Calculated properties

ordered Sc<sub>2</sub>Se<sub>0.5</sub>TeS<sub>1.5</sub>, freestanding sheet; PBE; mixing energy relative to isostructural Sc<sub>4</sub>SeTe<sub>5</sub> and Sc<sub>4</sub>SeS<sub>5</sub> sheets 37.14 meV per atom
Mg2SnSiO6 (space group R3); MACE-MPA-0 (machine-learned potential); speed of sound (shear waves, polycrystal) 4.257 km s⁻¹; Debye temperature from elastic constants 647.0 K
Mg2LaNi (space group Cmcm), (001) surface, 4.1 Å film; PBEsol; E<sub>vac</sub> − E<sub>F</sub> 3.3 eV
beta-AlNi, Al-site Ga (GaAl), site fraction 1/16; r²SCAN; density of states N(E) averaged over approximately E<sub>F</sub> ± 0.4 eV 0.432 states/eV per atom
Co<sub>2</sub>LaB<sub>2</sub>(100) slab (space group I4/mmm, No. 139), film thickness 5.3 Å; PBEsol; mean nearest-neighbour distance 2.111 Å; slab thickness d between the centres of the outermost atoms 4.052 Å; minimum distance between any two atoms 1.884 Å
ordered GeTe<sub>0.5</sub>Se<sub>0.5</sub>, freestanding sheet; vdW-DF-cx (remark: doubtful: it includes the strain energy of another functional's geometry); formation energy per atom 0.0 eV per atom
NiSi (space group Pmmn, No. 59); PBEsol; formation energy per atom -0.5 eV per atom; vs measured: NiSi (Pnma): formation enthalpy -0.447 eV/atom
InScO<sub>3</sub> (space group R32, No. 155); r²SCAN; calculated band gap E<sub>g</sub> 3.5 eV
InS, P substituting for S in a sheet, 5.56% P; PBEsol; E<sub>vac</sub> − E<sub>CBM</sub> 5.8 eV
FeCoBaAs<sub>2</sub>(100) slab (space group I-4m2, No. 119), film thickness 3.9 Å; BLYP (remark: doubtful); density of states N(E) averaged over approximately E<sub>F</sub> ± 0.2 eV 1.497 states/eV per atom
AlNiRuTi(110) slab (space group P4mm, No. 99), film thickness 6.4 Å; PBE; density of states N(E) averaged over approximately E<sub>F</sub> ± 0.2 eV 0.478 states/eV per atom
NiW (space group P4/mmm, No. 123); PET-OMat-S (machine-learned potential); formation energy per atom 0.1 eV per atom
ordered Mg<sub>0.25</sub>Zn<sub>0.75</sub>O(11-20) slab (space group R3m, No. 160), film thickness 4.8 Å; HSEsol; VBM depth below vacuum 6.7 eV
ordered SnS<sub>1.25</sub>Se<sub>0.75</sub> (space group R3m, No. 160), Sn-site Al (AlSn) (next to 3 S and 3 Se), site fraction 1/8; HSE06; calculated width of the largest electronic gap close to E<sub>F</sub> 0.924 eV; calculated energy gap between occupied and unoccupied states 0.000 eV; net μ<sub>spin</sub> per cell 1 Bohr magnetons; largest single-site spin moment (m<sub>max</sub>) 0.220 Bohr magnetons; vs measured: undoped SnS1.25Se0.75 (alloy, P-3m1): optical gap 1.71 eV (300 K, piezoreflectance)
NaLiAl2O4 (space group C2/m), (010) surface, 4.3 Å film; PBEsol; E<sub>surf</sub> 2.0 J m-2
zinc-blende GaP (space group F-43m), (110) surface, 7.7 Å film; MS2; calculated band gap E<sub>g</sub> 1.4 eV; vs measured: bulk GaP (cubic, F-43m): band gap 2.26 eV (300 K)
Sn3SSeTe (space group P3m1); r²SCAN; formation energy per atom -0.3 eV per atom
Sr<sub>2</sub>N(11-20) slab (space group R-3m, No. 166), film thickness 7.6 Å; PET-MAD-S 1.6 (machine-learned potential); E<sub>surf</sub> 0.6 J m-2
ordered Mg<sub>0.5</sub>Cd<sub>0.5</sub>S<sub>0.75</sub>Se<sub>0.25</sub> (space group Cmmm, No. 65), neutral vacancy on the Se sublattice (VSe), biaxially strained by -1% in the (010) plane (tetragonal {001}), cell of 32 atoms; PBE; mean radial shift ⟨Δr⟩ of the defect's first neighbours (negative if inward) -0.276 Å; maximum host-atom displacement 1.264 Å
ordered Sn<sub>0.25</sub>Ge<sub>0.75</sub>(001) slab (space group C2/m, No. 12), H-passivated thin film, t = 7.2 Å; r²SCAN; calculated band gap E<sub>g</sub> 1.3 eV
Ca<sub>2</sub>N (space group R-3m, No. 166), N-site C (CN), with 14.3% carbon; optB88-vdW; density of states N(E) averaged over approximately E<sub>F</sub> ± 0.4 eV 0.376 states/eV per atom
ordered Si<sub>0.5</sub>Sn<sub>0.5</sub> (space group P3m1, No. 156), neutral antisite Si on the Sn sublattice (SiSn), in the silicon-rich limit, using a cell of 36 atoms; LDA (remark: doubtful: it includes the strain energy of another functional's geometry); defect formation energy 0.6 eV
WGeSi(110) slab (space group I4mm, No. 107), film thickness 7.0 Å; PBE; E<sub>vac</sub> − E<sub>F</sub> 4.3 eV
HfO<sub>2</sub>(001) slab (space group Pbca, No. 61), film thickness 5.1 Å; PBE; E<sub>vac</sub> − E<sub>CBM</sub> 4.0 eV; vs measured: HfO2 (phase not stated): electron affinity 2.7 eV